## CdO (Pm-3m, #221)
rSCAN results
theoretical VBM–CBM gap: 0.00 eV
measured: CdO (Fm-3m): band gap = 0.8 eV

## C6H4ClNO2 (P1, #1), pressure: 2 GPa
r2SCAN+D3(BJ) results
average volume per atom: 9.8 Å3/atom
measured: C6H4ClNO2 (P1) at ambient pressure: volume = 11.08 Å³/atom (90 K, diffraction)

## tetragonal TiCaO3 perovskite, uniaxially strained by -1.5% along [110]
SOGGA11 results
average volume per atom: 11.5 Å3/atom
measured: unstrained TiCaO3 (I4/mcm): volume = 11.76 Å³/atom (298 K, diffraction)

## C4N5O3 (P-1, #2), pressure: 4.5 GPa
r2SCAN+D3(BJ) results
electronic density of states near the Fermi level (within about 0.4 eV): 0.198 states/eV per atom

## CuAg4CoW2 (P4/mmm, #123), at the lattice parameters of W2CoPt4Cu
r²SCAN results
net magnetization: 0.74 μB/atom

## VCl3 (R-3, #148)
rev-vdW-DF2 results
net magnetization: 0.50 μB/atom

## Tl2PtNaF6 (I4/mmm, #139)
PBEsol results
formation enthalpy: -1.69 eV/atom

## Al3B2As5 (Imm2, #44)
HSE06 results
crystallographic density Dx: 4.210 g/cm³
average nearest-neighbor distance: 2.207 Å
a-axis lattice constant: 3.711 Å
unit-cell parameter b: 18.67 Å
c: 5.431 Å
average distance from the Al site to its 4 nearest neighbors: 2.430 Å